DFT results

In4P3As (space group R3m, No. 160)
functional: r2SCAN
electron band mass: 0.05 m_e

Rb3BiAs6Se12 (space group P-3, No. 147)
functional: PBEsol
electron band mass: 0.29 m_e

hexagonal ZnTe (space group P63mc, No. 186), ε_[11-20] = +2%, uniaxial
functional: r2SCAN
electron band mass: 0.11 m_e
experiment: unstrained ZnTe (F-43m): electron mass = 0.13 m_e

ZnAs2F12 (space group P-1, No. 2), under 6 GPa pressure
functional: rev-vdW-DF2
electron band mass: 0.72 m_e

CsY2TlTe4 (space group P-6m2), -1.2% biaxial strain in the (0001) plane
functional: HSE06
electron band mass: 0.51 m_e

AgHg2AlS4 (space group I-42m)
functional: PBEsol
electron band mass: 0.09 m_e

PbGeTeO6 (space group P312, No. 149)
functional: HSE06
electron band mass: 0.40 m_e

Sc2S3 (space group Fddd, No. 70), under 1.5 GPa pressure
functional: HSE06
remark: doubtful
electron band mass: 0.43 m_e

CdMg4SeTe4 (space group Imm2)
functional: HSE06
electron band mass: 0.19 m_e

alpha-CF4 (space group C2/c)
functional: LDA
electron band mass: 1.85 m_e

n-butane (C4H10), (001) plane strained biaxially by -3.6%
functional: MGGAC
electron band mass: 2.22 m_e

Ru2As2TeSe (space group P-1, No. 2)
functional: MS-B86bl
electron band mass: 0.90 m_e

C2H8N4O3 (space group P21/c), at 1.5 GPa
functional: HSE06+D3(BJ)
electron band mass: 2.97 m_e

Ga2Al4P5As (space group P3m1, No. 156)
functional: TASK
electron band mass: 0.34 m_e

C10H8ClNO2S (space group P-1)
functional: HSE06+D3
remark: doubtful
electron band mass: 3.79 m_e

As2S2Se (space group R-3m, No. 166), +1.5% biaxial (0001) strain at constant perpendicular cell length
functional: r2SCAN
electron band mass: 0.19 m_e

Ag2InAsS4 (space group Aem2, No. 39)
functional: PBEsol
remark: doubtful
electron band mass: 0.46 m_e

Nb2SbO7F (space group Cmmm), +1.5% biaxial strain in the (001) plane
functional: r2SCAN
electron band mass: 0.33 m_e

Kr (space group Fm-3m, No. 225)
functional: LDA+SOC
remark: doubtful: the result may owe much to the strain of another method's geometry
electron band mass: 0.52 m_e
experiment: Kr (solid, Fm-3m): electron mass = 0.5 m_e (from Wannier series of methyl iodide impurity, impurity absorption spectra)

BaPbHf2O6 (space group Fm-3m, No. 225)
functional: MS1
electron band mass: 0.37 m_e

Sr3WO6 (space group C2/m, No. 12)
functional: r2SCAN
electron band mass: 1.00 m_e

Y2Se3 (space group P-3m1, No. 164), +2.25% shear, axes [1-100] and [0001]
functional: HISS
electron band mass: 0.37 m_e

NO2 (space group P-1, No. 2), under 6 GPa pressure
functional: HSE06+D3
electron band mass: 1.90 m_e

SiC (space group P3m1, No. 156), ε_[1-100] = +1%, uniaxial
functional: EV93
electron band mass: 0.36 m_e
experiment: unstrained SiC (α, P63mc): electron mass = 0.6 m_e (averaged effective mass)